Computed values

Compound  Space group  System  Theory  Remark  Result  lab value
Ge₂SbGaTe₅  P3m1  biaxially strained by +1.5% in the (0001) plane  rev-vdW-DF2  -  a-axis lattice constant 4.258 Å; c lattice constant 16.47 Å; mass per unit volume 6.259 g/cm3; mean nearest-neighbour (NN) spacing 2.943 Å; shortest Sb nearest-neighbour distance 3.014 Å; longest Sb–neighbour distance in the first coordination sphere 3.202 Å  -
CsCl-type AlIr  -  at a pressure of 1.5 GPa  PBEsol  -  average vF 4.669 10⁵ m/s  -
Sr2HfSnO6  C2/m  -  MACE-MPA-0 (machine-learned potential)  without LO-TO splitting  top zone-centre optical mode 734 1/cm  -
ilmenite-type MgGeO₃  -  -  rigid-ion Morse (force field)  -  single-crystal elastic constant C44 63.89 GPa; Poisson's ratio (Voigt–Reuss–Hill average) 0.291; polycrystalline P-wave velocity 7.992 km/s; transverse acoustic velocity vT in polycrystalline form 4.340 km/s; Debye temperature from elastic constants 670.9 K  longitudinal speed of sound 7.97 km/s (ilmenite structure, polycrystal), transverse speed of sound 4.21 km/s (ilmenite structure, polycrystal)
InAlAg₂Te₄  I4̄  -  r2SCAN  -  mh* (harmonic average over directions) 0.268 m_0  -
GaBiO4  P3121  -  PBE  -  volume 16.9 Å³/atom  -
Pt₂NCl  P4₂  -  SevenNet-l3i5 (machine-learned potential)  without LO-TO splitting  top zone-centre optical mode 948 1/cm  -
B2 AlRh  -  -  MACE-MPA-0 (machine-learned potential)  -  volume 13.5 Å³/atom  -
InSc₆N₇  Immm  -  PET-MAD-S 1.6 (machine-learned potential)  -  lowest zone-center optical phonon frequency (negative if imaginary) 111.6 1/cm  -
HfGeSi₂O₈  Imm2  -  SevenNet-l3i5 (machine-learned potential)  -  volume 9.6 Å³/atom  -
ordered Hf₀.₄Ti₀.₆N  R3̄m  biaxially strained by +2% in the (0001) plane  r2SCAN  -  computed E_gap 0.00 eV  -
Sn₃ZrTe₈  R3̄m  -  PET-OMAD-S (machine-learned potential)  without LO-TO splitting  top zone-centre optical mode 182 1/cm  -
Mn4N  Pm-3m  -  r2SCAN  -  DOS within ~0.2 eV of EF 0.807 states/eV per atom; spin polarisation in the vicinity of the Fermi level 35.87 %; largest local spin magnetic moment μ_spin 3.452 Bohr magnetons  ordered moment 3.85 μB (perovskite type, for Mn, Mn(e) site, antiparallel to Mn(f))
Ga₃PAs₂  Cm  +1% uniaxial deformation along [010]  PBE  -  E_strained − E_unstrained 0.784 meV per atom; uniaxial stress (+ tensile, − compressive) 1.098 GPa  -
Ba2ZrTiO6  P4mm  -  GLLB-SC  -  computed E_gap 4.88 eV  Ba2ZrTiO6 (alloy, Pm-3m): band gap 3.3 eV (diffuse reflectance)
ordered Mg₀.₅Zn₂.₅As₂  P4̄2m  -  PBE  -  mass per unit volume 5.025 g/cm3; mean nearest-neighbour (NN) spacing 2.575 Å; a-axis lattice constant 6.019 Å; c lattice constant 5.936 Å; average of the 4 shortest interatomic distances from the Zn site 2.585 Å  -